Calculated properties

compound  symmetry  system  theory  WF [eV]  measured
NaPtGa2 intermetallic  R-3m, #166  (0001) surface  r²SCAN  1.76  -
iridium zinc telluride Ir2ZnTe  P4/nmm, #129  (001) surface  r²SCAN  4.04  -
indium thorium telluride InTh5Te4  P2/m, #10  (11-5) surface  r2SCAN+rVV10  2.92  -
radium tantalum oxide RaTaO3  Pm-3m, #221  (110) surface  r2SCAN+rVV10  2.86  -
Fe2GeB2  Cmmm, #65  (010) surface  r²SCAN  4.86  -
Pd3PbSn5  P4/nmm  (102) surface  r²SCAN  4.26  -
perovskite IrSrO3  Pnma, #62  (100) surface  r²SCAN  5.16  IrSrO3 (orthorhombic perovskite, Pnma): work function = 5.3 eV (film, XPS secondary electron cut-off)
thorium gold hydride ThAuH  Cmcm, #63  (130) surface  r²SCAN  3.20  -
WPd3 intermetallic  P63/mmc, #194  (0001) surface  r²SCAN  5.04  -
TiVAl2 intermetallic  I4/mmm, #139  (111) surface  PBEsol  4.12  -
scandium titanium tantalum nitride Sc2TiTa2N5  R-3m, #166  (01-18) surface  r²SCAN  3.15  -
nickel aluminum silicide Ni3Al2Si2  R-3m, #166  (01-18) surface, ISPIN = 1  r²SCAN  4.77  -